Simulation summary

Al (Fm-3m)
functional: GGA-PBEsol
V/N: 16.2 Å³ per atom
experiment: volume = 16.60 Å³/atom (diffraction)

RhNiTi2 (P4/mmm)
functional: GGA-PBEsol
calculated electronic band gap: 0.00 eV

AgCuAl2 (P-6m2)
functional: EAM (force field)
remark: doubtful: it relaxed to a cell whose proportions differ from the given one's by over 8%; without LO-TO splitting
highest-frequency Γ mode without LO–TO splitting: 275 cm-1

TiWPtCu (P4mm)
functional: r²SCAN+SOC
V/N: 14.8 Å³ per atom

zinc-blende BP (F-43m)
functional: HSE
calculated electronic band gap: 2.07 eV
experiment: band gap = 2.0 eV (adamantine, 300 K)

hexagonal-diamond Ge (P63/mmc), at a pressure of 6 GPa
functional: HSE
calculated direct gap Eg,dir: 0.517 eV

MgCu2-type ZrW2
functional: PET-OMat-S (machine-learned potential)
remark: without LO-TO splitting
highest-frequency Γ mode without LO–TO splitting: 257 cm-1

B1 PbS, +1% equibiaxial strain in (001)
functional: r²SCAN
ρ: 7.323 g/cm3
average nearest-neighbor distance: 2.980 Å
minimum distance from Pb to its nearest neighbors: 2.980 Å
largest Pb–ligand distance in the first coordination shell: 3.017 Å
lattice strain Δd/d0 of the (001) planes: -0.251 %
experiment: unstrained PbS (cubic, Fm-3m): density = 7500 kg/m³ (299 K)